C4H16Cl4N2O2Pd (P21/c): calculated and measured properties

Volume: calculated: r2SCAN+rVV10 10.2 Å³/atom | measured: 10.51 Å³/atom (100 K, diffraction)